Calculated properties

## rhombohedral In₂Te₂S (R3̄m)
PBEsol+D3(BJ) results
density of states within about 0.2 eV of the Fermi level: 0.404 states/eV per atom

## rhombohedral MgGePBi (R3m), under 2 GPa
DFT-PBE results
remark: doubtful
density of states within about 0.2 eV of the Fermi level: 0.345 states/eV per atom

## ZrTaTi2Si4 (Cmmm)
optB88-vdW results
density of states within about 0.2 eV of the Fermi level: 0.566 states/eV per atom

## MnCoNi6 (P4/mmm), -3% uniaxial strain along [001]
DFT-PBE results
density of states within about 0.2 eV of the Fermi level: 1.181 states/eV per atom
spin polarisation near the Fermi level: -66.52 %
largest spin moment on one atom: 3.365 μB
energy relative to the unstrained cell: 4.685 meV/atom
uniaxial stress, positive in tension: -4.495 GPa

## NiPt (R-3m)
PW91 results
density of states within about 0.2 eV of the Fermi level: 1.529 states/eV per atom
mean Fermi velocity: 3.003 10⁵ m/s
spin polarisation near the Fermi level: -63.20 %
largest spin moment on one atom: 0.801 μB
experimental value: Ni0.5Pt0.5 (alloy, Fm-3m): ordered moment 0.28 μB (for Ni, magnetic diffuse neutron scattering)

## rhombohedral Pt₃SSe₅ (R3)
DFT-PBE results
remark: doubtful
density of states within about 0.2 eV of the Fermi level: 0.187 states/eV per atom

## TiSi (Cmmm), +2% biaxial strain in the (001) plane, other dimensions held
SCAN results
density of states within about 0.2 eV of the Fermi level: 0.568 states/eV per atom
energy relative to the unstrained cell: 9.308 meV/atom
mean in-plane stress, positive in tension: 5.091 GPa

## orthorhombic Cr₃AlB₄ (Pmmm)
DFT-PBEsol results
density of states within about 0.2 eV of the Fermi level: 0.479 states/eV per atom

## Ge (P63/mmc)
DFT-r2SCAN results
density of states within about 0.2 eV of the Fermi level: 0.417 states/eV per atom

## tetragonal PbSiGe₂ (P4̄m2), +2.4% strain applied along the [100] axis
DFT (LDA) results
remark: doubtful
density of states within about 0.2 eV of the Fermi level: 0.049 states/eV per atom

## hexagonal TaSiC₂ (P6₃mc), +1.5% strain applied along the [11̄00] axis
DFT-PBE results
density of states within about 0.2 eV of the Fermi level: 0.362 states/eV per atom
energy relative to the unstrained cell: 2.764 meV/atom
uniaxial stress, positive in tension: 4.817 GPa

## trigonal CuNiAl₃ (P3m1), in the PtNiAl₃ lattice
revPBE results
density of states within about 0.2 eV of the Fermi level: 0.210 states/eV per atom

## Ta4Nb2N3 (C2/m)
SCAN results
density of states within about 0.2 eV of the Fermi level: 0.359 states/eV per atom

## monoclinic Co₄HfZrSi₄ (C2/m)
DFT-PBEsol results
density of states within about 0.2 eV of the Fermi level: 0.523 states/eV per atom

## orthorhombic NaSrSn₂O₆ (Cmmm)
DFT (LDA) results
density of states within about 0.2 eV of the Fermi level: 0.623 states/eV per atom

## orthorhombic MnFeCoNi₅ (Pmm2), +2.4% (001) biaxial strain
DFT-PBE results
density of states within about 0.2 eV of the Fermi level: 0.745 states/eV per atom
spin polarisation near the Fermi level: -22.70 %
largest spin moment on one atom: 3.072 μB

## trigonal Cd₃In₂ (P3̄m1), in the Au₃In₂ lattice
DFT-PBE results
remark: doubtful: the k-mesh, or the interpolation on it, may be too coarse
density of states within about 0.2 eV of the Fermi level: 0.264 states/eV per atom

## tetragonal ThSb₂ (P4/nmm), +1.5% (110) biaxial strain
DFT-PBEsol results
density of states within about 0.2 eV of the Fermi level: 0.398 states/eV per atom
energy relative to the unstrained cell: 6.650 meV/atom
mean in-plane stress, positive in tension: 2.433 GPa

## La2CuS4 (I4/mmm)
PBE+D3(BJ) results
density of states within about 0.2 eV of the Fermi level: 0.186 states/eV per atom

## TaReS4 (P-6m2), at 1 GPa
r2SCAN+rVV10 results
density of states within about 0.2 eV of the Fermi level: 0.651 states/eV per atom

## HfNbN2 (P4/mmm), +2% uniaxial strain along [100]
DFT-PBEsol results
density of states within about 0.2 eV of the Fermi level: 0.428 states/eV per atom
uniaxial stress, positive in tension: 5.797 GPa

## orthorhombic LaAu (Cmcm)
DFT-PBEsol results
density of states within about 0.2 eV of the Fermi level: 0.725 states/eV per atom
mean Fermi velocity: 4.409 10⁵ m/s

## monoclinic Pt₃CoGeSi₃ (Pm)
WC results
density of states within about 0.2 eV of the Fermi level: 0.290 states/eV per atom

## orthorhombic GeSi₃C₃Sn (Pmm2), +1.5% strain applied along the [100] axis
GFN1-xTB (tight binding) results
density of states within about 0.2 eV of the Fermi level: 0.181 states/eV per atom
energy relative to the unstrained cell: 1.857 meV/atom
uniaxial stress, positive in tension: 3.079 GPa

## orthorhombic KTiOSe (Pmm2), -0.75% (100) biaxial strain
DFT-PBE results
density of states within about 0.2 eV of the Fermi level: 0.473 states/eV per atom
mean Fermi velocity: 1.849 10⁵ m/s
spin polarisation near the Fermi level: 96.42 %
largest spin moment on one atom: 0.811 μB

## ZrW2TiSi4 (Pm), +1.5% shear strain between [010] and [001]
DFT-PBEsol results
density of states within about 0.2 eV of the Fermi level: 0.647 states/eV per atom
energy relative to the unstrained cell: 1.212 meV/atom
shear stress: 1.754 GPa

## orthorhombic TiVSiGe (Pmm2), +3.6% (001) biaxial strain, out-of-plane dimension fixed
DFT (LDA) results
density of states within about 0.2 eV of the Fermi level: 0.703 states/eV per atom

## rhombohedral Nb₂CN (R3̄m), +1.6% strain applied along the [0001] axis
DFT-r2SCAN results
density of states within about 0.2 eV of the Fermi level: 0.283 states/eV per atom
mean Fermi velocity: 7.742 10⁵ m/s
energy relative to the unstrained cell: 3.818 meV/atom
uniaxial stress, positive in tension: 6.748 GPa

## hexagonal CdHf₅ (P6̄2m)
DFT-PBEsol results
density of states within about 0.2 eV of the Fermi level: 0.779 states/eV per atom

## orthorhombic MgZr₂TiBi₂ (Immm), +1% (001) biaxial strain
DFT-PBE results
density of states within about 0.2 eV of the Fermi level: 0.672 states/eV per atom
energy relative to the unstrained cell: 1.838 meV/atom
mean in-plane stress, positive in tension: 1.312 GPa

## tetragonal LiLaIn₆ (P4/mmm), +2% strain applied along the [110] axis
RPBE results
density of states within about 0.2 eV of the Fermi level: 0.476 states/eV per atom

## monoclinic SbGaSe₂Te (C2/m), +1% (100) biaxial strain
PBE+D3(BJ) results
density of states within about 0.2 eV of the Fermi level: 0.297 states/eV per atom
mean in-plane stress, positive in tension: 0.736 GPa